1. LaAlSeS (space group Pm): PBEsol mean electronic relative permittivity 13.65, long-wavelength refractive index (mean over directions) 3.694
2. B2 NiMn (space group Pm-3m), ε_[111] = +4.5%, uniaxial: r²SCAN (remark: without LO-TO splitting) highest zone-center phonon 264 cm⁻¹
3. YScHf (space group I4mm): PBEsol bulk modulus 60 GPa
4. AlTaO4 (space group I41md): HSE06 volume 10.3 Å³ per atom; vs observed: AlTaO4 (C2/m): volume 11.73 Å³/atom (diffraction)
5. Mg2SiO4 (space group P-3m1), [1-100] axis strained by +2.4%, remaining dimensions unchanged: PBEsol lowest optical phonon at the zone centre (negative if imaginary) 148.0 cm⁻¹, mean electronic relative permittivity 2.891, long-wavelength refractive index (mean over directions) 1.700; vs observed: unstrained Mg2SiO4 (olivine): refractive index 1.651 (at 589 nm, mean index)
6. ordered Ba2CdSb1.5P0.5 (space group Cm): PBE0-1/3 computed smallest direct gap 2.161 eV
7. MgO2 (space group Pnnm): LDA computed band gap 3.19 eV; vs observed: MgO2 (Pa-3): optical gap 4.41 eV (nanostructure, UV-Vis absorption)
8. WS (space group I41md), in the unit cell of NbS: HSE06 density of states within about 0.2 eV of the Fermi level 0.610 states/eV per atom, mean Fermi velocity 4.851 10⁵ m/s
9. CdZn2S3 (space group I-4m2), +1.5% biaxial strain in the (001) plane: evGW0@r2SCAN computed smallest direct gap 3.037 eV
10. Al2S3 (space group C2/m): r2SCAN+D3(BJ) computed band gap 2.66 eV; vs observed: Al2S3 (wurtzite): band gap 4.1 eV (298 K)
11. Heusler MnCo2Si: LDA magnetic moment 1.25 μB per atom; vs observed: saturation moment per atom 1.268 μB (L2_1 full Heusler, 4 K, neutron diffraction)
12. BaSr3Pd (space group Pm-3m): TPSS (remark: doubtful) density of states within about 0.2 eV of the Fermi level 0.860 states/eV per atom